Calculated properties

| Crystal | Space group | Case | measured | Method | Remark | Result |
|---|---|---|---|---|---|---|
| MgZnO2 | P-6m2 | - | Mg0.5Zn0.5O (alloy): band gap = 4.5 eV (film) | HSE06 | - | calculated Eg 2.9 eV |
| Ni2AlSb | P4mm | - | - | PBE | - | mean atomic volume 15 Å³ per atom |
| Ta₆C₅ | C2/m | lattice parameters set to Mo₆C₅ values | - | LAK | - | electronic density of states near the Fermi level (within about 0.4 eV) 0.278 states/eV per atom |
| PbS | - | two-dimensional (2D) nanosheet | - | LDA (VWN) | - | calculated Eg 1.5 eV |
| CrW₃B₈ | P3m1 | - | - | SevenNet-l3i5 (machine-learned potential) | - | mean atomic volume 9 Å³ per atom |
| CdLi | R3̄m | - | - | PBEsol | - | mean atomic volume 19 Å³ per atom |
| CSi₄ | C2/m | - | - | PET-OMat-S (machine-learned potential) | - | mean atomic volume 16 Å³ per atom |
| wurtzite GaP | P63mc | +3.6% shear strain between [11-20] and [0001] | - | PBEsol | - | total energy per atom referenced to zero strain 3.462 meV per atom; τ 1.528 GPa |
| WS2 | P63/mmc | - | WS2 (single layer, P63/mmc): hole mass = 0.39 m_e (monolayer, film, 300 K, parabolic fit of ARPES bands) | MS2 | - | hole effective mass (harmonic mean over directions) 0.617 m_e |
| InCuSe₂ | Amm2 | - | - | PBE | - | total energy with respect to the I4̄2d-ordered phase 55.56 meV per atom |
| hcp In | - | - | In (phase not stated): band gap = 0 eV (a metal, no gap) | PBE | - | calculated Eg 0.0 eV |
| Mg6P3As | R-3m | - | - | PBE+D3(BJ) | - | conduction-band effective mass 0.12 m_e |
| wurtzite CdTe | P63mc | +1% biaxial strain in the (0001) plane | CdTe (P63mc): band gap = 1.47 eV (film, UV-Vis absorption) | HSE06@PBE | - | calculated Eg 1.3 eV |
| ZnCd₂MgTe₄ | Cm | - | - | TPSS | doubtful: it includes the strain energy of another functional's geometry | formation energy -0.5 eV per atom |
| HgCdPBr | Pmm2 | - | - | MACE-MPA-0 (machine-learned potential) | - | mean atomic volume 31 Å³ per atom |
| NiCu | P4/mmm | - | - | PBEsol | - | formation energy 0.0 eV per atom |
| GeSiO₄ | I4̄ | uniaxial strain ε = +2% along [001] | - | PBEsol | - | unit-cell edge length a 4.950 Å; length of lattice vector c 7.598 Å; calculated density 2.938 g/cm3; mean NN distance 1.650 Å; shortest Si–neighbor distance in the first coordination shell 1.631 Å; longest Si–neighbour distance in the first coordination sphere 1.631 Å |
| VHg₂O₄ | Fd3̄m | - | - | PBE+U | - | formation energy -1.3 eV per atom |
| PdMnF₄ | Cmmm | lattice parameters set to MnNiF₄ values | - | PBEsol | - | net spin moment 0.5 μB per atom |
| SnGe3Te4 | Cmmm | - | - | PBE | - | formation energy -0.1 eV per atom |
| BeNaSb | P6₃/mmc | -2.4% (0001) biaxial strain | unstrained BeNaSb (P63/mmc): volume = 23.10 Å³/atom (diffraction) | PBEsol | - | mean atomic volume 22 Å³ per atom |
| W₃VS₈ | Pmm2 | external pressure of 8 GPa | - | GFN1-xTB (tight binding) | - | mean atomic volume 15 Å³ per atom |
| CoP₄ | Immm | - | - | r2SCAN+rVV10 | - | electronic density of states near the Fermi level (within about 0.2 eV) 0.466 states/eV per atom |
| Zn₆MgSe₇ | R3m | +0.8% (0001) biaxial strain | - | PBE+D3(BJ) | - | hole effective mass (harmonic mean over directions) 0.284 m_e |
| ScLaBr₄Cl₂ | Pm | uniaxial strain ε = +0.75% along [001] | - | HSEsol | - | calculated Eg 3.6 eV |
| In₃SbP₂ | I4̄m2 | - | In3SbP2 (alloy, F-43m): highest zone-centre phonon = 295 cm⁻¹ (film, room-temperature Raman scattering) | LDA+SOC | without LO-TO splitting | highest optical phonon frequency at Γ 304 1/cm |
| GaAlP2 | P-4m2 | - | - | PBE | - | elastic tensor component C33 120.6 GPa; elastic tensor component C44 60.25 GPa |
| GaMnSe₂I | P2/m | - | - | PBEsol | not the ground state | average distance from the I site to its 4 nearest neighbors 2.893 Å |
| CoPdSi2Ge2 | R-3m | - | - | PET-OMat-S (machine-learned potential) | - | min. optical phonon freq. at Γ (imag. as negative) 76.80 1/cm |
| Pt₅SSe₅Te₄ | P3m1 | -3% (0001) biaxial strain | - | LDA | - | calculated Eg 0.0 eV |
| Ni₂CoFeSi₈ | P4mm | - | - | PBE | - | formation energy -0.4 eV per atom |
| ScInGa2O6 | P-3m1 | -1% biaxial strain in the (0001) plane | - | PET-MAD-S 1.6 (machine-learned potential) | - | mean atomic volume 11 Å³ per atom |